* SnSi2 (P2/m, no. 10), point defect Si(Sn)^{×} (next to 2 Si and 2 Sn), 24-atom cell: r²SCAN calculated largest energy gap near the Fermi level 0.227 eV, calculated energy of the lowest unoccupied state relative to the highest occupied state 0.227 eV
* ordered Mg0.4Cd0.6Te (Cm, no. 8), substitutional vanadium impurity at the Cd site (site 1 of 2), 1 in 9: HSEsol calculated largest energy gap near the Fermi level 1.527 eV, calculated energy of the lowest unoccupied state relative to the highest occupied state 1.527 eV, total spin magnetic moment of the cell 3 μB, largest local spin magnetic moment μ_spin 2.637 μB; vs experiment: Mg0.4Cd0.6Te (alloy, F-43m): band gap = 2.35 eV (film, 5 K)
* ZnTa2O6 (P42/mnm), Cr substituting for Zn, 1 in 4: HSE calculated largest energy gap near the Fermi level 2.355 eV, calculated energy of the lowest unoccupied state relative to the highest occupied state 0.066 eV, total spin magnetic moment of the cell 4 μB; vs experiment: undoped ZnTa2O6 (Pbcn): band gap = 4.36 eV
* KSn2Se4 (P1, no. 1), point defect Br(Se) (site 2 of 5), 1 in 16: HSE calculated largest energy gap near the Fermi level 1.033 eV, calculated energy of the lowest unoccupied state relative to the highest occupied state 0.000 eV